{"compound": "Al4Se3S", "space_group": "P3m1, trigonal", "method": "GW (G₀W₀@PBE)", "computed band-gap energy [eV]": 2.0}
{"compound": "Mg5Se4Te", "space_group": "I-4m2, tetragonal", "method": "LDA", "elastic tensor component C13 [GPa]": 43.81, "elastic tensor component C33 [GPa]": 60.89, "elastic tensor component C44 [GPa]": 21.91, "Poisson's ratio νH in the Hill approximation": 0.356, "longitudinal wave speed cL in a polycrystal [km/s]": 4.552, "polycrystalline transverse sound velocity [km/s]": 2.154}
{"compound": "GaTiTaO6", "space_group": "P4_2nm, tetragonal", "system": "at 7.5 GPa", "method": "GLLB-SC", "me* [m₀]": 1.20}
{"compound": "ScCu3Al2O6", "space_group": "C2/m, monoclinic", "method": "SevenNet-0+D3(BJ) (machine-learned potential)", "wavenumber of the lowest-lying optical phonon at the Brillouin zone centre (negative if imaginary) [cm^-1]": 57.51}
{"compound": "GeSi2N4", "space_group": "P2_1/m, monoclinic", "system": "-0.5% biaxial strain in the (010) plane", "method": "GFN1-xTB (tight binding)", "computed min. direct gap [eV]": 4.003}
{"compound": "spinel manganese thiochromite", "space_group": "Fd-3m, cubic", "method": "HSE06", "remark": "not the ground state", "largest single-site spin moment (m_max) [Bohr magnetons]": 4.437, "experimental value": "ordered moment = 4.7 μB (powder, for Mn, 4.2 K, neutron diffraction)"}
{"compound": "rock-salt VN", "space_group": "Fm-3m", "system": "on the lattice of VC", "method": "RPBE", "DOS(EF) [states/eV per atom]": 0.986, "Fermi velocity averaged over the Fermi surface [10⁵ m/s]": 4.031}
{"compound": "Ti3MoSi3Ge", "space_group": "Pm, monoclinic", "method": "PBEsol", "remark": "doubtful: it relaxed to a cell whose proportions differ from the given one's by over 8%", "atomic volume [A^3/atom]": 14}
{"compound": "Hf3ZrO8", "space_group": "P-4m2", "system": "+0.75% biaxial strain in the (100) plane", "method": "PBEsol", "atomic volume [A^3/atom]": 11}
{"compound": "ZrGeSi2O8", "space_group": "Pm, monoclinic", "method": "PBE", "ρ [g/cm³]": 4.974, "⟨dNN⟩ [Å]": 1.855, "lattice parameter along the a axis [Å]": 4.435, "unit-cell parameter b [Å]": 2.895, "cell length c [Å]": 9.049, "angle between the a and c axes of the conventional cell [degrees]": 90.01}
{"compound": "FeTi2S4", "space_group": "C2/m, monoclinic", "system": "+3% biaxial strain in the (001) plane", "method": "PBE", "remark": "doubtful: the average over energy may be far from the value at the Fermi level itself, and can even change the other way", "electronic DOS in a window of about ±0.2 eV centered on the Fermi energy [states/eV per atom]": 0.573}
{"compound": "InGa3O6", "space_group": "Cm, monoclinic", "system": "+0.5% biaxial strain in the (010) plane", "method": "PBEsol", "atomic volume [A^3/atom]": 12}
{"compound": "MgHgZnS3", "space_group": "P3m1, trigonal", "system": "-2.4% biaxial strain in the (0001) plane", "method": "MACE-MPA-0 (machine-learned potential)", "energy relative to the unstrained structure [meV/atom]": 8.416, "average in-plane stress (tensile positive) [GPa]": -2.430}
{"compound": "Zn3Au3GaSb", "space_group": "R3m, rhombohedral", "method": "PBE", "electronic DOS in a window of about ±0.2 eV centered on the Fermi energy [states/eV per atom]": 0.322}
{"compound": "BaSc2NbO6", "space_group": "R32, rhombohedral", "method": "PBE", "electronic DOS in a window of about ±0.2 eV centered on the Fermi energy [states/eV per atom]": 0.503}
{"compound": "NbRh", "space_group": "Pmma, orthorhombic", "method": "rev-vdW-DF2", "remark": "doubtful: it includes the strain energy of another functional's geometry", "E_f [eV per atom]": -0.4}
{"compound": "HfSSe", "space_group": "P3m1, trigonal", "method": "PBE+D3(BJ)", "lattice parameter along the a axis [Å]": 3.660, "cell length c [Å]": 5.912, "ρ [g/cm³]": 7.009, "⟨dNN⟩ [Å]": 2.583, "minimum distance from Hf to its nearest neighbors [Å]": 2.540, "d_max from Hf to its first coordination shell [Å]": 2.671}
{"compound": "HfZrSn2O8", "space_group": "Pmmm", "method": "PBE", "E_f [eV per atom]": -2.5}
{"compound": "GeSb2Se4", "system": "sheet, +1% uniaxial strain in its plane, at right angles to a shortest lattice vector", "method": "r²SCAN", "remark": "doubtful", "electron affinity [eV]": 4.7}
{"compound": "In2GaAlAs2P2", "space_group": "Pmm2", "method": "PBE+D3(BJ)", "computed band-gap energy [eV]": 1.1}
{"compound": "AgCuAu2Sn2", "space_group": "Immm, orthorhombic", "system": "-1.5% uniaxial strain along [001]", "method": "PBE+D3(BJ)", "atomic volume [A^3/atom]": 19}
{"compound": "ScInGa2O6", "space_group": "R3, rhombohedral", "system": "R3 order with 38% unlike pairs", "method": "PET-OMat-S+D3(BJ) (machine-learned potential)", "relative energy taking the R3 atomic ordering with 25% unlike-species pairs as zero [meV/atom]": 0.835}
{"compound": "MnFe7", "space_group": "P2/m, monoclinic", "system": "+3% biaxial strain in the (001) plane", "method": "WC", "computed band-gap energy [eV]": 0.0}
{"compound": "Li3CuO3", "space_group": "P4_2/mnm, tetragonal", "system": "+3% biaxial strain in the (001) plane", "method": "LDA", "computed min. direct gap [eV]": 1.098}
{"compound": "CaO2 (calcium dioxide)", "space_group": "I4/mmm, tetragonal", "method": "PBEsol", "computed min. direct gap [eV]": 3.022}
{"compound": "InAlO3", "space_group": "R-3c, rhombohedral", "method": "SevenNet-l3i5 (machine-learned potential)", "elastic tensor component C44 [GPa]": 86.59, "Poisson's ratio νH in the Hill approximation": 0.341, "longitudinal wave speed cL in a polycrystal [km/s]": 6.407, "polycrystalline transverse sound velocity [km/s]": 3.148, "Debye characteristic temperature from elastic data [K]": 484.4}
{"compound": "LaNdBi2", "space_group": "R-3m", "system": "-1.5% biaxial strain in the (0001) plane", "method": "PBE", "perpendicular strain ε⊥ along the (0001) normal [%]": 1.111}
{"compound": "BaAg2Se2", "space_group": "I4/mmm, tetragonal", "system": "+2% biaxial strain in the (001) plane, other dimensions held", "method": "HSE06@PBE", "computed min. direct gap [eV]": 1.185}
{"compound": "Fe4PtNi3", "space_group": "Cmmm, orthorhombic", "system": "+2% uniaxial strain along [010]", "method": "PBE", "lattice parameter along the a axis [Å]": 5.102, "unit-cell parameter b [Å]": 7.454, "cell length c [Å]": 5.107, "ρ [g/cm³]": 10.17, "⟨dNN⟩ [Å]": 2.514, "minimum distance from Pt to its nearest neighbors [Å]": 2.551}
{"compound": "Sc2YAlN4", "space_group": "Cm, monoclinic", "system": "on the lattice of Sc2AlInN4", "method": "B3LYP", "computed min. direct gap [eV]": 2.793}
{"compound": "TiVFe2", "space_group": "P4/mmm, tetragonal", "system": "+2% biaxial strain in the (001) plane, other dimensions held", "method": "PBEsol", "electronic DOS in a window of about ±0.2 eV centered on the Fermi energy [states/eV per atom]": 0.951, "Fermi velocity averaged over the Fermi surface [10⁵ m/s]": 2.503, "spin polarization around the Fermi energy [%]": 61.28, "largest single-site spin moment (m_max) [Bohr magnetons]": 0.632, "average in-plane stress (tensile positive) [GPa]": 8.992}
{"compound": "TiCoSi", "space_group": "Pnma, orthorhombic", "method": "r2SCAN+rVV10", "computed band-gap energy [eV]": 0.0}